DFT results

CsRu2As2 (I4/mmm) / DFT-r2SCAN / calculated electronic band gap: 0.00 eV
(As4SeS2)(As4S3) (P1) / an optimally tuned hybrid with spin-orbit coupling / calculated electronic band gap: 3.19 eV
Sr7Sc16TeSe32 (P-1) / HSEsol / calculated electronic band gap: 1.54 eV
MgCdTa4O12 (Cmmm) / DFT-HSE06 / calculated electronic band gap: 4.37 eV
Pr5As2O10Cl (C2/m) / DFT-HSE06 (remark: 4f levels left out) / calculated electronic band gap: 4.43 eV
MgZrF6 (R-3) / DFT-HSE06 / calculated electronic band gap: 9.26 eV
La2Ta2O7Cl2 (C2/m) / DFT-HSE06 / calculated electronic band gap: 4.54 eV
K2BaO2 (P-3m1) / DFT-r2SCAN / calculated electronic band gap: 2.75 eV
TlSi6 (P-3m1) / r2SCAN+rVV10 / calculated electronic band gap: 0.00 eV
Cu6Al19S32 (P-42m) / DFT-r2SCAN / calculated electronic band gap: 0.00 eV
weberite-type Gd3NbO7 (Cmcm) / DFT-HSE06 / calculated electronic band gap: 4.30 eV
RbTlMgSnO4 (R3c) / DFT-HSE06 / calculated electronic band gap: 3.96 eV
BaCa11C24 (Pm) / r2SCANh / calculated electronic band gap: 3.39 eV
ReRh (Pmma) / DFT-PBEsol / calculated electronic band gap: 0.00 eV
La6Nd2O10NF (P2/m) / DFT-HSE06 (remark: 4f levels left out) / calculated electronic band gap: 3.44 eV
VSiO3 (C2/c) / r2SCAN+U / calculated electronic band gap: 2.54 eV
2H-MoTe2 / DD-r2SCANH with spin-orbit coupling / calculated electronic band gap: 1.14 eV [expt.: band gap 0.85 eV (ionic gate spectroscopy)]
MnIn15Te7Se16I (Cm) / DFT-HSE06 / calculated electronic band gap: 2.15 eV
PtRuP8F24 (Cmm2) / HSE06+D3 / calculated electronic band gap: 2.16 eV
GeSiHCl (P3m1) / DFT-HSE06 / calculated electronic band gap: 2.37 eV
Ba4Ir3O12 (R-3m) / DFT-HSE06 / calculated electronic band gap: 1.26 eV
Re5B6 (P63/mmc) / DFT-r2SCAN / calculated electronic band gap: 0.00 eV
CdIn2Sn2Se2S6 (Imm2) / DFT-HSE06 / calculated electronic band gap: 1.55 eV
ThTi2O6 (C2/m) / DFT-HSE06 / calculated electronic band gap: 4.68 eV